Simulation summary

| Formula | Space group | Case | Functional | Remark | Result | expt. |
|---|---|---|---|---|---|---|
| La6ZnBi2 | P-62m, hexagonal | - | DFT-LDA | - | electronic density of states near the Fermi level (within about 0.4 eV) 1.358 states/eV per atom | - |
| Ti4SiBi2 | I4/mcm, tetragonal | - | r2SCAN meta-GGA | - | cell parameter a 10.50 Å; unit-cell parameter c 4.928 Å; volumetric mass density 7.792 g/cm3; avg. NN distance r_NN 2.643 Å; minimum atomic pair distance r_min 2.464 Å | - |
| InTe | R-3m, rhombohedral | - | HSE06+D3 | - | calculated bandgap 0.9 eV | InTe (I4/mcm): band gap = 0.22 eV (polycrystal, optical absorption) |
| β-NaGaO2 (010) | - | 7.2 Å thick film | PBEsol+D3 | doubtful: it includes the strain energy of another functional's geometry | surface formation energy 1.4 J m⁻² | - |